Crystal & Space group & experiment & Functional & Volume per atom [Å3/atom] \\
\hline
ordered W$_{0.5}$Mo$_{0.5}$ & Cmmm & - & GGA-PBEsol & 15.5 \\
Mo3TlTe3 & P63/m & volume 25.20 Å³/atom (diffraction) & SevenNet-l3i5 (machine-learned potential) & 27.2 \\
HfN$_{6}$Ti$_{4}$Zr & C2 & - & MACE-MPA-0 (machine-learned potential) & 10.5 \\
Mn$_{2}$O$_{7}$V$_{2}$ & C2/m & volume 12.85 Å³/atom (diffraction) & MACE-MPA-0 (machine-learned potential) & 13.5 \\
AgNO$_{2}$ & Imm2 & volume 14.10 Å³/atom (diffraction) & DFT-LDA & 12.0 \\
O1-NiO2 & P-3m1 & - & r2SCAN+rVV10 & 9.6 \\
ZrTiS4 & P21/m & - & GGA-PBEsol & 18.3 \\
monoclinic AlNbO4 & C2/m & - & SevenNet-l3i5 (machine-learned potential) & 12.2 \\
AgCuO & Cmme & - & MACE-MPA-0 (machine-learned potential) & 15.8 \\
Ag$_{3}$Au$_{2}$In$_{2}$Pd$_{3}$ & Pm & - & GGA-PBEsol & 17.0 \\
ordered NiGe$_{0.5}$Si$_{0.5}$ & Pmc2$_{1}$ & - & SevenNet-l3i5 (machine-learned potential) & 12.8 \\
B2 AlCo & - & - & EAM (force field) & 13.1 \\